Simulation summary

crystal	space group	system	measured	functional	result
TmBO3	P-62c	-	-	PBE0	static dielectric constant 8.8
rhombohedral AuAlSeS	R3m, no. 160	-	-	DFT (r2SCAN)	shear modulus 27 GPa; Young's modulus 72 GPa
tetragonal SrMg₂Al₂N₄	P4/m, no. 83	-	-	HSE06, of the electrons alone, at long wavelengths	birefringence 0.049; refractive index 2.159
rhombohedral lanthanum aluminate	R3̄c, no. 167	-	thermal conductivity = 9 W/(m K) (295 K)	Boltzmann equation in the hybrid HSE06	share of the lattice thermal conductivity that is tunnelling between modes at 300 K by the Boltzmann equation in HSE06 8.00 %; ratio of the best direction's lattice thermal conductivity to the worst's at 300 K by the Boltzmann equation in HSE06 1.33; lattice thermal conductivity in its worst direction at 300 K by the Boltzmann equation in HSE06 8.07 W/(m K); mean width of the phonons, as a share of their frequency, at 300 K by the Boltzmann equation in HSE06 2.20 %; mean lattice thermal conductivity in HSE06 at 300 K 9 W/(m K)
rhombohedral Nd₃Th₄N₇	R3, no. 146	wavelength: 633, thickness: 10	-	DFT-PBEsol	least plasma energy over polarisations 4.76 eV; ratio of the second-greatest to the greatest of the three principal plasma energies 1; width of the clear window above the lowest plasmon 0.00 eV; reflectance at 633 nm 15 %; plasmonic quality −ε1/ε2 at 633 nm 0.00; lightness L* 41
monoclinic Rb₄KTlCd₂Ga₂Se₈	P2₁, no. 4	-	-	hybrid DFT (HSE06)	theoretical band gap 3.07 eV
tetragonal KV₄O₈	I4/m, no. 87	-	-	DFT (r2SCAN)	formation energy -2.62 eV/atom
tetragonal LuZrHgIn₅(1 1 3) slab	P4/mmm, no. 123	-	-	DFT (r2SCAN)	work function 4.05 eV